First-principles data

With BLYP, we obtain for ordered ZnTe$_{0.5}$S$_{0.5}$ (P$\bar{4}$m2, tetragonal) (remark: without LO-TO splitting) a highest-frequency Γ mode without LO–TO splitting of 234 cm-1. Calculations on Cd$_6$S$_2$SeTe$_3$ (P31m, trigonal) with Stillinger-Weber (force field) (remark: without LO-TO splitting) yield a highest-frequency Γ mode without LO–TO splitting of 340 cm-1. With PET-OMat-S (machine-learned potential), we obtain for O$_8$Sr$_3$Tc$_2$ (R$\bar{3}$m, rhombohedral) (remark: without LO-TO splitting) a highest-frequency Γ mode without LO–TO splitting of 812 cm-1. Calculations on cubic cesium hexafluoroaluminate (uniaxial [110] strain of +1%, laterally clamped) with DFT-r2SCAN (remark: without LO-TO splitting) yield a highest-frequency Γ mode without LO–TO splitting of 566 cm-1. With DFT-PBEsol, we obtain for ordered CuIn$_{0.5}$Ga$_{0.5}$O$_2$ (P$\bar{3}$m1, trigonal) (+2.4% [1$\bar{1}$00] uniaxial strain) (remark: without LO-TO splitting) a highest-frequency Γ mode without LO–TO splitting of 722 cm-1. Calculations on MgZn2O3 (P3m1) with DFT-PBEsol (remark: without LO-TO splitting) yield a highest-frequency Γ mode without LO–TO splitting of 582 cm-1. Calculations on GeNiPdSi (Pm, monoclinic) with MACE-MPA-0 (machine-learned potential) (remark: without LO-TO splitting) yield a highest-frequency Γ mode without LO–TO splitting of 342 cm-1. With SevenNet-l3i5 (machine-learned potential), we obtain for CGa$_2$O (P3m1, trigonal) (remark: without LO-TO splitting) a highest-frequency Γ mode without LO–TO splitting of 642 cm-1. With DFT-PBE, we obtain for cadmium telluride (remark: without LO-TO splitting) a highest-frequency Γ mode without LO–TO splitting of 130 cm-1. As measured, it has a highest zone-centre phonon of 141 cm⁻¹ (Raman scattering). Calculations on SiTa$_2$Zn (Pmmm, orthorhombic) (same cell size and shape as Ta$_2$ZnGe) with DFT-PBE (remark: without LO-TO splitting) yield a highest-frequency Γ mode without LO–TO splitting of 287 cm-1. With MACE-MPA-0 (machine-learned potential), we obtain for RuFeTe4 (P2/m) (+2% uniaxial strain along [010], other dimensions held) (remark: without LO-TO splitting) a highest-frequency Γ mode without LO–TO splitting of 231 cm-1. Calculations on wurtzite indium antimonide (P6$_3$mc, hexagonal) (+0.75% [0001]/[11$\bar{2}$0] shear strain) with PBE+D3(BJ) (remark: without LO-TO splitting) yield a highest-frequency Γ mode without LO–TO splitting of 178 cm-1. Experimentally, unstrained InSb (F-43m) has a highest zone-centre phonon of 179.5 cm⁻¹ (300 K, THz-TDS and far-FTIR reflectivity). With DFT-PBEsol, we obtain for Cu$_3$Sn (P6$_3$/mmc, hexagonal) (+1.5% [1$\bar{1}$00] uniaxial strain) (remark: doubtful: the k-mesh, or the interpolation on it, may be too coarse; without LO-TO splitting) a highest-frequency Γ mode without LO–TO splitting of 229 cm-1. Calculations on GeSb2S4 (I-4m2) with MACE-MPA-0 (machine-learned potential) (remark: without LO-TO splitting) yield a highest-frequency Γ mode without LO–TO splitting of 225 cm-1. With PET-MAD-S 1.6+D3(BJ) (machine-learned potential), we obtain for γ-GaSe (R3m) (remark: without LO-TO splitting) a highest-frequency Γ mode without LO–TO splitting of 305 cm-1. Experiment gives it a highest zone-centre phonon of 307.4 cm⁻¹ (γ, single crystal, 298 K, A1 mode, Raman scattering). With r2SCAN+rVV10, we obtain for InGaTe2 (P63mc) (remark: without LO-TO splitting) a highest-frequency Γ mode without LO–TO splitting of 250 cm-1.